Compound	Symmetry	Case	Functional	Result	experiment
Be2Cd3S4Te	I-4m2, #119	-	PBEsol	lowest optical phonon frequency at Γ (imaginary shown as negative) 21.37 cm^-1	-
α-GeTe	R3m	-	RPBE	K_0 24 GPa	bulk modulus = 36.7 GPa (resonant ultrasound spectroscopy at room temperature)
MoTe2	-	2D sheet	PBE	electron work function 4.50 eV	-
PtPd2Ni	Pmm2, #25	-	r²SCAN+rVV10	DOS near E_F (about ±0.2 eV) 1.047 states/eV per atom; average electron speed at the Fermi level 3.215 10⁵ m/s; electron spin polarization in an energy window around E_F -58.68 %; maximum spin magnetic moment on a single atom 1.023 μB	-